First-principles data

Within WC, InSb (P63mc) (on the lattice of GaSb) is found to have a lowest optical-branch frequency at the BZ center (negative for an imaginary mode) of -26.40 cm^-1.
Within WC, NbN (P6₃mc, no. 186) (remark: doubtful: it includes the strain energy of another functional's geometry) is found to have a relative energy E_rel (reference: P63/mmc structure) of 434.1 meV atom⁻¹.
RuNiSi₄ (R3̄m, no. 166) was studied in r2SCAN meta-GGA (remark: doubtful: it includes the strain energy of another functional's geometry), where its formation energy from the elements equals -0.32 eV/atom.
Within GGA-PBE, CsPbClI₂ (Pmmm, no. 47) (pressure: 4 GPa) is found to have a conduction-band effective mass of 0.32 m₀.
Within DFT-LDA, a nanosheet of AsSbSTe₂ (biaxial strain ε∥ = +1.6%) (remark: doubtful) is found to have an electron affinity (EA) of 5.30 eV.
Within PET-OMat-S (machine-learned potential), AgCuAl₂ (P6̄m2, no. 187) is found to have a cell volume per atom of 15.2 Å^3/atom.
PtNi₃ (Cmmm, no. 65) was studied in GGA-PBE, where its calculated band gap Eg equals 0.00 eV.
Within PET-MAD-S 1.6 (machine-learned potential), TaN (P6₃/mmc, no. 194) is found to have an energy relative to wurtzite of -151.2 meV atom⁻¹.
Within MACE-MPA-0 (machine-learned potential), ScBa₂BiO₆ (P4/mmm, no. 123) is found to have a lowest optical-branch frequency at the BZ center (negative for an imaginary mode) of 67.81 cm^-1.
Within GW (G₀W₀@PBE), wurtzite MgO (P6₃mc, no. 186) is found to have a calculated band gap Eg of 5.66 eV. Experimentally, MgO (rocksalt, Fm-3m) has a band gap of 7.5 eV (approximate value).
GaInNSb (R3m, no. 160) was studied in DFT-LDA, where its formation energy from the elements equals -0.26 eV/atom.
Within MACE-MPA-0 (machine-learned potential), TiAu₂ (I4/mmm, no. 139) is found to have a lowest optical-branch frequency at the BZ center (negative for an imaginary mode) of 113.9 cm^-1.
Within r2SCAN meta-GGA, a nanosheet of WNbS₂Te₂ (remark: doubtful) is found to have a work function Φ of 4.89 eV.
Within GGA-PBEsol, PbReS₂Se₂ (P3m1, no. 156) (pressure: 6 GPa) is found to have a DOS near EF (about ±0.2 eV) of 0.873 states/eV per atom.
Within rVV10, WZrS₂Te₂ (P3m1, no. 156) is found to have a formation energy from the elements of -0.69 eV/atom.
RbC8 (P6/mmm) (+3% biaxial strain in the (0001) plane, other dimensions held) was studied in PBE+D3(BJ), where its DOS near EF (about ±0.2 eV) equals 0.243 states/eV per atom.
Cs2LiVO4 (Cmc21) was studied in GGA-PBE, where its cell volume per atom equals 19.9 Å^3/atom. Measurements on it find a volume of 19.02 Å³/atom (diffraction).
Within GW (G₀W₀@PBE), ScInAl₂N₄ (P3m1, no. 156) (-3% (101̄0) biaxial strain) is found to have a calculated smallest direct gap of 2.555 eV.
Within GGA-PBEsol, Ge7C (P3m1) (+1.6% biaxial strain in the (0001) plane) is found to have a strain-induced change in total energy of 5.415 meV atom⁻¹ and an average in-plane normal stress (+ tensile, − compressive) of 2.754 GPa.
Within optB88-vdW, Fe₂MnPt₃Ni₂ (Pmmm, no. 47) is found to have a magnetic moment of 1.41 μB per atom.
Within GGA-PBEsol, HfN (P63/mmc) is found to have a cell volume per atom of 11.5 Å^3/atom. When HfN (Fm-3m) is measured, the volume is 11.53 Å³/atom (diffraction).
Within GGA-PBE, Ta2MoSi6 (Immm) is found to have a DOS near EF (about ±0.2 eV) of 0.275 states/eV per atom.
LaS (Fm3̄m, no. 225) (cell parameters taken from LaSe) was studied in r2SCAN meta-GGA, where its elastic stiffness coefficient c44 equals 25.20 GPa, its Poisson's ratio (Hill) equals 0.220, its longitudinal acoustic velocity (polycrystalline average) equals 4.314 km/s, its shear sound speed (polycrystalline) equals 2.586 km/s and its θD from elastic constants equals 279.1 K. Experiment gives unstrained LaS (Fm-3m) a Debye temperature of 276 K (calorimetric, low-temperature specific heat).
Sn2WSiO8 (R3m) (at 0.5 GPa) was studied in r2SCAN meta-GGA, where its (V − V0)/V0 equals -0.725 %.
Y₂Sc₂InN₅ (R3m, no. 160) was studied in GGA-PBE, where its unit-cell edge length a equals 3.349 angstrom, its c lattice constant equals 40.47 angstrom, its mass density equals 5.737 g/cm3 and its mean nearest-neighbour distance equals 2.338 angstrom.
NaTl (Fd-3m) was studied in PET-MAD-S 1.6 (machine-learned potential), where its cell volume per atom equals 26.3 Å^3/atom. In experiments on it, the volume is 26.19 Å³/atom (diffraction).
Sr2Zr2OSe5 (Amm2) was studied in GGA-PBE, where its unit-cell edge length a equals 6.264 angstrom, its b-axis lattice constant equals 7.211 angstrom, its c lattice constant equals 12.11 angstrom, its mass density equals 4.668 g/cm3, its mean nearest-neighbour distance equals 2.596 angstrom and its smallest first-neighbour distance of strontium equals 3.131 angstrom.
Zn₃SSeTe (P3m1, no. 156) was studied in B3LYP, where its calculated band gap Eg equals 1.57 eV.
RhCu (P6̄m2, no. 187) (+2% biaxial strain in (0001), no Poisson relaxation) was studied in GGA-PBEsol, where its magnetic moment equals 0.16 μB per atom.
Within vdW-DF2, PtSbSe₃ (C2/m, no. 12) is found to have a cell volume per atom of 27.3 Å^3/atom.
Within SevenNet-0 (machine-learned potential), Sn₂Si₃Ge₅ (Imm2, no. 44) is found to have a lowest optical-branch frequency at the BZ center (negative for an imaginary mode) of 46.16 cm^-1.
Al3BAs4 (R3m) was studied in DFT-LDA, where its cell volume per atom equals 20.2 Å^3/atom.